Computed values

Al2In3N4Sb [R3m]; DFT (r2SCAN); volume per atom 16.6 Å³/atom
Hf3SrBa2O9 [P4/mmm]; DFT (PBEsol); calculated E_gap 3.58 eV
Bi3CdMg3Cs [Pmm2]; DFT (PBEsol) (remark: without LO-TO splitting); highest optical phonon frequency at Γ 243 cm^-1
Mn6ZnSn [Pm]; HISS (remark: doubtful: the cells may be in different spin or electronic states, so their differences needn't come from the stated change); density of electronic states g(E) within roughly 0.2 eV on either side of the Fermi level 0.302 states/eV per atom; spin polarisation near the Fermi level 6.15 %; maximum local spin moment 4.054 μB
GeH4 [I-43m]; r²SCAN+D3(BJ); formation energy 0.11 eV/atom
rhombohedral graphite (C) [R-3m], -1.5% uniaxial strain along [11-20]; optB88-vdW; volume per atom 8.6 Å³/atom; vs measured: unstrained C (R-3m): volume = 8.74 Å³/atom (diffraction)
Os2Y2CGe2 [C2/m]; DFT (r2SCAN); Os-site bond distance averaged over the first neighbor shell 1.882 angstrom
ordered LaIr2Ge0.5Si1.5 [P-4m2], biaxially strained by -1.2% in the (001) plane; N12; E_strained − E_unstrained 4.348 meV per atom; average in-plane stress (tensile positive) -3.323 GPa
Pt6TiY [P4/mmm]; DFT (r2SCAN); density of electronic states g(E) within roughly 0.2 eV on either side of the Fermi level 0.460 states/eV per atom
As2STe2 [P2/m]; BEEF-vdW (remark: doubtful); reciprocal of the direction-averaged inverse hole effective mass 0.434 m_0
AlW6Ti [R-3m]; hybrid DFT (HSE06); formation energy 0.05 eV/atom
InGa2PAs2 [P3m1]; hybrid DFT (HSE06); calculated E_gap 0.98 eV
BiTh [P63/mmc]; hybrid DFT (HSE06) (remark: without LO-TO splitting); highest optical phonon frequency at Γ 124 cm^-1
Cs2LiVI6 [P-3m1], +3% uniaxial strain along [0001]; MS0; magnetic moment per atom 0.20 μB/atom
Li2Se2AsPS2 [Pm]; DFT (PBEsol); unit-cell parameter a 3.784 angstrom; unit-cell parameter b 3.663 angstrom; unit cell dimension c 33.21 angstrom; D_calc 3.704 g/cm3; nearest-neighbor distance averaged over all atoms 2.344 angstrom; conventional-cell β 93.07 °
LaBaO [P4/nmm]; hybrid DFT (HSE06) (remark: doubtful: it includes the strain energy of another functional's geometry); formation energy -1.96 eV/atom